According to HSE06 defect energies with mass action, WSe₂:Ta ([Ta] = 10^19.7 cm⁻³, growth temperature 1100 °C, anion share 0.3) (remark: an upper limit) has a base-10 logarithm of the compensating charge per cubic centimeter of 12.
According to r²SCAN, beta1-NiZn [P4/mmm] has a V/N of 12 Å³/atom. In the lab, NiZn (P4/mmm) shows a volume of 12.19 Å³/atom (diffraction).